Simulation summary

Experiment gives Ta2Co4O9 (P-3c1) an ordered moment of 2.74 μB (single crystal, for Co, single-crystal neutron diffraction at 15 K). Ta2Co4O9 in No. 165 was studied in HSE06, where its size of the largest magnetic moment inside any cobalt atomic sphere equals 2.61 Bohr magnetons.
VCrO3 in No. 1 was studied in HSE06, where its size of the largest magnetic moment inside any chromium atomic sphere equals 2.43 Bohr magnetons and its size of the largest magnetic moment inside any vanadium atomic sphere equals 1.51 Bohr magnetons.
Within HSE06, C6H8FeKN3O10 in No. 13 is found to have a size of the largest magnetic moment inside any iron atomic sphere of 3.58 Bohr magnetons.
MoLiO2 in No. 166 was studied in HSE06, where its size of the largest magnetic moment inside any molybdenum atomic sphere equals 1.56 Bohr magnetons.
Experimentally, VRbBr3 (P63cm) has an ordered moment of 1.53 μB (for V, neutron diffraction). VRbBr3 in No. 185 was studied in HSE06, where its size of the largest magnetic moment inside any vanadium atomic sphere equals 2.54 Bohr magnetons.
TiMnLaSrO6 in No. 1 was studied in HSE06, where its size of the largest magnetic moment inside any manganese atomic sphere equals 3.30 Bohr magnetons.
Experimentally, W2NiLi2O8 (P-1) has an ordered moment of 1.8 μB (for Ni, at 1.5 K, by neutron diffraction, on a powder). W2NiLi2O8 in No. 2 was studied in HSE06, where its size of the largest magnetic moment inside any nickel atomic sphere equals 1.72 Bohr magnetons.
Ti2Am2SrO7 in No. 139 was studied in HSE06, where its size of the largest magnetic moment inside any americium atomic sphere equals 5.95 Bohr magnetons.
Experimentally, CrF3 (R-3c) has an ordered moment of 3 μB (for Cr, 4.2 K). CrF3 (chromium(III) fluoride) in No. 221 was studied in HSE06, where its size of the largest magnetic moment inside any chromium atomic sphere equals 2.42 Bohr magnetons.
Cr2AcLaO8 in No. 119 was studied in HSE06, where its size of the largest magnetic moment inside any chromium atomic sphere equals 0.77 Bohr magnetons.
K2FeSO4F3 in No. 60 was studied in HSE06, where its size of the largest magnetic moment inside any iron atomic sphere equals 4.05 Bohr magnetons and its size of the largest magnetic moment inside any fluorine atomic sphere equals 0.12 Bohr magnetons.
SrZnVP2O8 in No. 2 was studied in HSE06, where its size of the largest magnetic moment inside any vanadium atomic sphere equals 2.23 Bohr magnetons.
Within HSE06, Co3O5F in No. 10 is found to have a size of the largest magnetic moment inside any cobalt atomic sphere of 0.81 Bohr magnetons and a size of the largest magnetic moment inside any oxygen atomic sphere of 0.45 Bohr magnetons.
Within HSE06, SrMgV(PO4)2 in P-1 is found to have a size of the largest magnetic moment inside any vanadium atomic sphere of 2.21 Bohr magnetons.
AgOF in P-1 was studied in HSE06, where its size of the largest magnetic moment inside any oxygen atomic sphere equals 0.54 Bohr magnetons.
NdCeO2Cl2 in No. 99 was studied in HSE06 (remark: 4f moments left out), where its size of the largest magnetic moment inside any cerium atomic sphere equals 0.94 Bohr magnetons.